DFT results

TaAs (I4_1md, no. 109) / r2SCAN meta-GGA / volume: 17.3 Å³/atom
rock-salt ZrC, (100) face, slab: large / r2SCAN meta-GGA / adsorption energy of O by r2SCAN: -0.30 eV
orthorhombic perovskite LaScO3 / HSE06 hybrid DFT / calculated least direct gap: 5.85 eV / calculated band gap with spin-orbit coupling: 5.83 eV; vs measured: band gap = 6.0 eV (onset of optical conductivity)
Ca3TeO6 (P2_1/c, no. 14), (001) face / G0W0@r²SCAN, with the vacuum from r²SCAN (remark: from the mean of two faces 0.9 eV apart; about 1.5 eV less on a face of like energy) / electron affinity by G0W0: 0.96 eV / ionisation energy by G0W0 at the most stable face: 7.29 eV
RePt8 (I4/mmm, no. 139) / r2SCAN meta-GGA / shear modulus: 83 GPa / Young's modulus: 226 GPa
La2GeS (I4_1/amd, no. 141) / r2SCAN meta-GGA / bulk modulus: 67 GPa
Zr2Co3Ga (P6_3/mmc, no. 194) / r2SCAN meta-GGA / shear modulus: 73 GPa / Young's modulus: 186 GPa
pyrite-type GeN2 (Pa-3), (100) surface / r²SCAN+rVV10 / surface energy: 2.20 J/m2
Sr3PbI8 (P6_3mc, no. 186) / HSE06 hybrid DFT / calculated band gap: 4.17 eV
SnSeS (P21/c) / r²SCAN+rVV10, without spin-orbit coupling, at 300 K / density-of-states mass of the electrons: 0.29 mₑ / density-of-states mass of the holes: 1.32 mₑ
Mn5Ge (P2_1/m, no. 11) / r2SCAN meta-GGA / bulk modulus: 55 GPa
Ga2GeS (I-42d, no. 122) / r²SCAN+rVV10 / volume: 21.8 Å³/atom